DFT results

compound & space group & system & theory & remark & result & experiment \\
\hline
Sr2Pt4GaAl3 & C222 & K substituting for Sr, 1 in 6 & SevenNet-l3i5 (machine-learned potential) & doubtful: it relaxed to a cell whose proportions differ from the given one's by over 8% & energy of substitution 1.65 eV & - \\
Ni2PdIrSi2 & P4mm, tetragonal & - & vdW-DF-cx & - & average DOS within approximately ±0.4 eV of the Fermi level 0.383 states/eV per atom & - \\
Er & P63/mmc & - & BEEF-vdW & - & mean atomic volume 36.0 Å^3/atom & volume = 30.50 Å³/atom (43 K, diffraction) \\
Au2BaSi & I4_1/amd, tetragonal & (110) slab, 9.4 Å thick layer & MS-B86bl & doubtful: it includes the strain energy of another functional's geometry & E_surf 0.46 J/m2 & - \\